Calculated properties

With r²SCAN, we obtain for an atomically thin sheet of SnS₂ an electron affinity (EA) of 5.15 eV.
Calculations on Ge3Si11 (space group Imm2) (-1.5% uniaxial strain along [100]) with GGA-PBEsol yield a longest Si–neighbour distance in the first coordination sphere of 2.389 Å and an average strain perpendicular to the loading direction of 0.317 %.
With GGA-PBE, we obtain for CdZnSSe (space group P3m1) a cell volume per atom of 24.7 Å³/atom.
Calculations on ZrSrO₃ (space group No. 140) (on the lattice of BaZrO3) with GGA-PBEsol yield an electron effective mass of 0.63 m_e.
With PW91, we obtain for Ga₄Fe₆Li (space group No. 166) (-4.5% biaxial strain in the (0001) plane, other dimensions held) a magnetic moment per atom of 0.98 μB per atom.
Calculations on TiZrPb₂O₆ (space group No. 99) with GGA-PBEsol yield a calculated smallest direct gap of 2.796 eV.
Calculations on Sn₂GeSeTe₂ (space group No. 164) (-1% biaxial strain in the (10-10) plane) with GGA-PBE yield a unit-cell parameter c of 10.54 Å, a crystal density of 6.217 g/cc, an average nearest-neighbour interatomic distance of 3.010 Å, a shortest bond length from Sn to its first coordination sphere of 3.016 Å, a longest Sn–neighbour distance in the first coordination sphere of 3.162 Å and a strain component in the direction normal to (101̄0) of 0.760 %.
Calculations on CdPb₃Te₄ (space group No. 123) with MACE-MPA-0 (machine-learned potential) yield an energy relative to the Imma ordering of 4.740 meV atom⁻¹.
With EAM (force field), we obtain for NiFe₇ (space group No. 187) (-3% uniaxial strain along [0001]) a cell volume per atom of 11.6 Å³/atom.
Calculations on HgBaO₂ (space group No. 166) with r²SCAN yield a bulk modulus B0 of 52 GPa.
Calculations on Co₂RhTa (space group No. 123) with BLYP (remark: doubtful: it includes the strain energy of another functional's geometry) yield a formation enthalpy of -0.26 eV/atom.
Calculations on In₃BAs₃Bi (space group No. 38) with PET-OMat-S (machine-learned potential) yield a formation enthalpy of 0.20 eV/atom.
With GGA-PBEsol, we obtain for Zn₂Cd₂Se₂TeS (space group No. 157) an electron effective mass of 0.09 m_e.
Calculations on In₂Cu (space group No. 139) with GGA-PBE yield a formation enthalpy of 0.10 eV/atom.
With HSE06@PBE, we obtain for SnGeSi₂O₈ (space group No. 1) (+1.5% uniaxial strain along [001]) a calculated smallest direct gap of 5.351 eV.
With Tersoff (force field), we obtain for 2H-SiC (space group P63mc) (+0.8% biaxial strain in the (10-10) plane) a cell volume per atom of 9.9 Å³/atom. As measured, unstrained SiC (P63mc) has a volume of 10.34 Å³/atom (diffraction).
With r²SCAN, we obtain for CsCl-type CsBr (space group Pm-3m) (at 1 GPa) a cell volume per atom of 38.3 Å³/atom.
Calculations on PbHfO2S (space group Pmm2) (at 8 GPa) with HSE06@PBE yield a calculated smallest direct gap of 1.830 eV.
With r²SCAN, we obtain for NiPd₂PtGe₄ (space group No. 6) (remark: doubtful: it includes the strain energy of another functional's geometry) a formation enthalpy of -0.38 eV/atom.
With LAK, we obtain for Ti (space group Im-3m) an average DOS within approximately ±0.2 eV of the Fermi level of 2.379 states/eV per atom and a ⟨vF⟩ of 2.838 10⁵ m/s.
Calculations on Pb₃Y (space group No. 221) with r²SCAN yield a formation enthalpy of -0.39 eV/atom. When it is measured, the formation enthalpy is -112.1 kJ/mol (direct isoperibol calorimetry).
With GGA-PBEsol, we obtain for rock-salt AgCl (+3% shear strain between [001] and [110]) an ε(0) of 12.2. Experiment gives unstrained AgCl (Fm-3m) a static permittivity of 11.2 (293 K, at 10 kHz).
With LDA, we obtain for AlFeBi₂O₆ (space group No. 146) (remark: doubtful: it includes the strain energy of another functional's geometry) a formation enthalpy of -1.79 eV/atom.
Calculations on CdMg (space group P-6m2) with PET-OMat-S (machine-learned potential) yield a formation enthalpy of -0.07 eV/atom. Measurements on CdMg (Pmma) find a formation enthalpy of -16.7 kJ/mol (298 K).